tetragonal Sn3AsS2 (space group I4/mmm)
functional: r²SCAN
volume: 24.4 Å³ per atom

MgPd6Al (space group P4/mmm)
functional: r²SCAN
volume: 14.8 Å³ per atom

C7H8O4 (space group P21/c)
functional: r2SCAN+rVV10
volume: 8.7 Å³ per atom

tetragonal Hf2CrIn (space group P4/mmm)
functional: r²SCAN
volume: 19.0 Å³ per atom

triclinic TlAsClF3 (space group P-1)
functional: r²SCAN
volume: 21.1 Å³ per atom

trigonal ScZrPd2Zn2 (space group P-3m1)
functional: r²SCAN
volume: 16.9 Å³ per atom

tetragonal La2AgGa (space group P4/mmm)
functional: r²SCAN
volume: 27.2 Å³ per atom

rhombohedral La6CoIr (space group R-3)
functional: r²SCAN
volume: 34.2 Å³ per atom

tetragonal Ca2NiPd3Sb4 (space group P-4m2)
functional: r²SCAN
volume: 22.1 Å³ per atom

BaAg2Au (space group R-3m)
functional: r²SCAN
volume: 26.9 Å³ per atom

triclinic BaI4 (space group P-1)
functional: r2SCAN+rVV10
volume: 42.6 Å³ per atom

orthorhombic Fe5PdPt6 (space group Cmmm)
functional: r²SCAN
volume: 14.2 Å³ per atom

orthorhombic Ga2Sn2S5 (space group Pna2_1)
functional: r²SCAN
volume: 24.2 Å³ per atom
expt.: volume = 23.33 Å³/atom (diffraction)

orthorhombic Hf2AlGe3 (space group Amm2)
functional: r²SCAN
volume: 17.6 Å³ per atom

rhombohedral La2CoGeO6 (space group R-3)
functional: r2SCAN+U
volume: 11.9 Å³ per atom

orthorhombic MgNi12B5 (space group Immm)
functional: r²SCAN
volume: 9.3 Å³ per atom

orthorhombic Ba6Au5As (space group Immm)
functional: r²SCAN
volume: 31.9 Å³ per atom

orthorhombic Eu3VO6 (space group Cmc2_1)
functional: r²SCAN
volume: 15.2 Å³ per atom

orthorhombic YZrTi (space group Pmmn)
functional: r²SCAN
volume: 24.1 Å³ per atom

tetragonal Ti3MnPt12 (space group P4/mmm)
functional: r²SCAN
volume: 15.1 Å³ per atom

orthorhombic Nb2CoB2 (space group Immm)
functional: r²SCAN
volume: 11.1 Å³ per atom

tetragonal Sr2Pb2GdCu3O8 (space group P4/mmm)
functional: r2SCAN+U
volume: 14.4 Å³ per atom

Y4Al4O11 (space group Pm)
functional: r²SCAN
volume: 10.7 Å³ per atom

orthorhombic Co2Ga (space group Pnma)
functional: r²SCAN
volume: 11.9 Å³ per atom